When MoB2 (P6/mmm) is measured, the volume is 8.27 Å³/atom (diffraction). According to DFT-r2SCAN, AlB2-type molybdenum diboride has a volume of 8.8 Å³ per atom.
At the DFT-r2SCAN level, CaRhIn4 [Pmma, No. 51] shows a share of sunlight that a flat surface absorbs of 40 %, a plasmonic quality −ε1/ε2 at 532 nm of 0.45, a reflectance at 532 nm of 65 %, a transmittance of daylight through a film 10 nm thick of 15 % and a contrast of the reflectance between polarisations at 532 nm of 10 points.
In experiments on BeGeN2 (Pmc21), the band gap is 4.9 eV (powder, diffuse reflectance). According to DFT-HSE06, BeGeN2 [Pmc21, No. 26] has a calculated band gap of 4.86 eV.
At the PBEsol, from the optical spectrum level, BaHg2Sn2 [I4/mmm] (wavelength: 800, thickness: 10) shows a plasma energy of the free electrons of 4.00 eV.